{"formula": "zinc blende GaN", "sg": "F-43m, no. 216", "xc": "DFT-PBEsol", "Poisson's ratio (Hill average)": 0.261, "Vickers hardness (empirical estimate) [GPa]": 16.14, "longitudinal speed of sound in a polycrystal [km/s]": 7.355, "transverse speed of sound in a polycrystal [km/s]": 4.180, "elastic Debye temperature [K]": 615.4, "experiment": "Knoop hardness = 1830 kgf/mm² (zincblende); GaN (P63mc): Poisson's ratio = 0.183 (298 K), longitudinal speed of sound = 7.799 km/s (single crystal, average of measured single-crystal elastic constants), transverse speed of sound = 4.444 km/s (single crystal, average of measured single-crystal elastic constants); GaN (wurtzite, P63mc): Debye temperature = 600 K"}
{"formula": "spinel FeCr2S4", "sg": "Fd-3m, no. 227", "case": "-1.5% (001) biaxial strain, out-of-plane dimension fixed", "xc": "PET-OMat-S (machine-learned potential)", "remark": "not the ground state", "energy relative to the unstrained cell [meV/atom]": 3.972, "mean in-plane stress, positive in tension [GPa]": -2.286}